First-principles data

| Compound | Symmetry | Case | Theory | Remark | Result | lab value |
|---|---|---|---|---|---|---|
| Rb$_2$ZnGeSe$_4$ | I$\bar{4}$2m | - | r2SCAN | - | lowest ω$_{opt}$(Γ) (< 0 if imaginary) 52.98 cm-1; orientationally averaged electronic relative permittivity ε$_r$,∞ 4.880; n$_{avg}$ (long-wavelength limit, mean over directions) 2.209; double refraction (n$_e$ − n$_o$) 0.298 | - |
| TiPdAl | P6$_3$/mmc | - | WC | - | calculated band-gap energy 0.0 eV | - |
| ordered Sc$_{0.5}$Al$_{0.5}$N | P4/nmm | - | LDA | - | V/N 10 Å^3/atom | - |
| ScTiZr$_6$Cu$_4$ | I4mm | - | r2SCAN | - | D$_{calc}$ 6.611 g/cc; ⟨d$_{NN}$⟩ 2.813 angstrom; a-axis length 4.483 angstrom; unit cell dimension c 22.35 angstrom; average distance from Sc to its 13 nearest neighbors 3.014 angstrom; average distance from Ti to its 13 nearest neighbors 3.015 angstrom | - |
| Pb$_4$CdS$_5$ | R$\bar{3}$m | - | PBEsol | without LO-TO splitting | highest phonon wavenumber at q = 0 (without LO–TO splitting) 240 cm-1 | - |
| Ti4CoSi | I422 | - | PBEsol | - | V/N 15 Å^3/atom | - |
| RbO$_2$Cl | Cmcm | - | PBEsol | - | ε(0) 7 | - |
| ordered W$_{0.25}$Mo$_{0.75}$N | Pmm2 | - | HSE06 | - | density of states within about 0.2 eV of the Fermi energy 0.467 states/eV per atom | - |
| CuBS2 | I-42d | +2.25% biaxial strain in the (100) plane | r²SCAN+D3(BJ)-ATM | - | ε(0) 9 | - |
| IrSi$_2$ | Cmce | - | HSE06 | - | formation enthalpy -0.6 eV per atom | - |
| FrMnBr$_2$Cl | Cmcm | - | DD-PBE0 | not the ground state | magnetic moment 1.0 μ_B/atom | - |
| GaN | R3m | +0.8% equibiaxial strain in (0001) | PBEsol | - | strain-induced change in total energy 1.941 meV atom⁻¹; mean biaxial stress (tension positive) 3.375 GPa | - |
| TaNb$_5$ | Cmmm | - | PBEsol | - | V/N 18 Å^3/atom | - |
| B$_7$N$_4$P$_3$ | I$\bar{4}$m2 | - | HSE06 | - | calculated band-gap energy 1.6 eV | - |
| Ba2Al4Si3Ge | P-4m2 | - | revTPSS | - | density of states within about 0.2 eV of the Fermi energy 0.351 states/eV per atom | - |
| Ag2ZnSnTe4 | I-4 | +1.5% biaxial strain in the (001) plane | LDA | - | lowest ω$_{opt}$(Γ) (< 0 if imaginary) 32.19 cm-1 | - |
| Pt6ZnGa | Cmmm | - | r2SCAN | - | density of states within about 0.4 eV of the Fermi energy 0.893 states/eV per atom; maximum zone-centre vibrational frequency of the computational cell 192.4 cm-1 | - |
| MgZrIrTl | F$\bar{4}$3m | - | SG4 | - | C$_{44}$ 83.04 GPa; ν (Hill average) 0.376 | - |
| TiMnTe$_4$ | P$\bar{3}$m1 | at 0.5 gigapascals | r2SCAN | - | magnetic moment 0.5 μ_B/atom | - |
| CrTiSi$_3$C$_5$ | P3m1 | -1% equibiaxial strain in (0001) | r2SCAN | - | lowest ω$_{opt}$(Γ) (< 0 if imaginary) 82.65 cm-1 | - |
| Ca$_2$Au | I4/mmm | at the lattice parameters of Ca$_2$Rh | HISS | - | calculated band-gap energy 0.0 eV | - |
| MgCu$_4$Sn | F$\bar{4}$3m | +2% (001) biaxial strain, out-of-plane dimension fixed | r2SCAN | without LO-TO splitting | highest phonon wavenumber at q = 0 (without LO–TO splitting) 285 cm-1 | - |
| Al$_2$SnSe | I$\bar{4}$2d | +3% equibiaxial strain in (110) | HSE06 | - | calculated direct band gap 1.286 eV | - |
| ZrNiSi$_2$ | P4/nmm | - | PBEsol | - | formation enthalpy -0.8 eV per atom | - |
| Rb3K3TeS2Se3 | R3 | - | PBEsol | - | V/N 36 Å^3/atom | - |
| LiSrSb | P4/nmm | - | PET-OMat-S (machine-learned potential) | - | V/N 28 Å^3/atom | LiSrSb (Pnma): volume 27.29 Å³/atom (diffraction) |
| RbCsZnO$_2$ | I4mm | - | N12 | - | C$_{33}$ 56.58 GPa; C$_{44}$ 7.89 GPa; ν (Hill average) 0.307; longitudinal sound speed in the polycrystalline material 2.954 km s⁻¹; transverse elastic wave velocity in the polycrystal 1.559 km s⁻¹; Debye characteristic temperature from elastic data 176.8 K | - |
| AuAg$_4$ | I4/m | at 10 gigapascals | EAM (force field) | - | V/N 16 Å^3/atom | - |
| LaScS$_2$ | R$\bar{3}$m | - | HISS | - | calculated band-gap energy 0.0 eV | - |
| Li$_2$TiCl$_6$ | R$\bar{3}$ | at the lattice parameters of Li$_2$HfCl$_6$ | HSE06+D3 | - | calculated direct band gap 3.634 eV | - |
| Pb$_4$F$_4$I$_3$Br | I4mm | - | r²SCAN+rVV10 | - | D$_{calc}$ 7.445 g/cc; ⟨d$_{NN}$⟩ 2.794 angstrom; a-axis length 5.923 angstrom; unit cell dimension c 17.36 angstrom; mean first-shell distance ⟨R⟩ for the Pb site 2.542 angstrom | - |
| ordered Ge$_{0.9}$Si$_{0.1}$ | R3m | - | LDA | - | bulk modulus B$_0$ 76 GPa | - |